Calculated properties

PET-MAD-S 1.6 (machine-learned potential) run on AlCu (Imma) finished: relative energy E_rel (reference: R-3m ordering) = 4.203 meV per atom
MACE-MPA-0+D3(BJ) (machine-learned potential) run on CuNbO3 (Cc) (remark: without LO-TO splitting) finished: ω_max(Γ) = 764 cm^-1
LDA run on Cu2InGaO4 (P2/m) (remark: without LO-TO splitting) finished: ω_max(Γ) = 706 cm^-1
PET-MAD-S 1.6 (machine-learned potential) run on Nb7Co6 (R-3m) finished: volume per atom = 14.2 Å^3/atom
r²SCAN run on TiSi3O8 (P2/m) finished: incompressibility = 288 GPa
HSE06@PBE run on HGaO2 (Pnnm) finished: calculated E_g (direct) = 4.645 eV; vs expt.: HGaO2 (α, Pnma): optical gap 5.27 eV (direct allowed transition, sol-gel dip-coated film on quartz, UV-VIS absorption)
LDA run on KScO2 (R-3m), -1.5% axial strain in the [1-100] direction finished: volume per atom = 12.8 Å^3/atom
PET-OMat-S (machine-learned potential) run on NbMo2CN2 (P-6m2), biaxially strained by +1% in the (11-20) plane finished: volume per atom = 10.7 Å^3/atom
PBE+D3(BJ) run on Bi4S3Te3, sheet, +2.4% biaxial strain in its plane finished: strain energy = 8.688 meV per atom, mean in-plane 2D stress (positive = tensile) = 1.812 N/m
PBE run on Mg8S7Se (P3m1), -0.5% uniaxial strain along [1-100] finished: cell parameter a = 4.044 angstrom, lattice parameter c = 26.43 angstrom, density = 2.201 g/cm3, average distance from each atom to its closest neighbor = 2.470 angstrom, shortest bond length from Mg to its first coordination sphere = 2.460 angstrom, longest Mg bond length in the first coordination shell = 2.594 angstrom
PBEsol run on LiCrS2 (P-3m1) (remark: not the ground state) finished: total magnetic moment per atom = 0.75 Bohr magnetons per atom
rVV10 run on TiCrO2Cl2 (Pmm2) finished: near-Fermi-level density of states (DOS, window half-width ≈ 0.2 eV) = 0.582 states/eV per atom, spin polarisation in the vicinity of the Fermi level = 99.47 %, largest atomic spin magnetic moment = 2.513 μ_B
r²SCAN run on InGaS3 (P6_3/mmc) finished: electron effective mass = 0.07 m_e
PBEsol run on L21 LuCu2In, 15 GPa finished: frequency of the lowest Γ-point optical mode (negative values denote imaginary frequencies) = 157.5 cm^-1
PBE run on ZrTa (P4/mmm) finished: cell parameter a = 2.920 angstrom, lattice parameter c = 4.819 angstrom, density = 11.00 g/cm3, average distance from each atom to its closest neighbor = 2.920 angstrom
PBEsol run on scandium arsenide (F-43m) finished: calculated band gap = 1.48 eV; vs expt.: ScAs (Fm-3m): band gap 0 eV (metallic, no gap)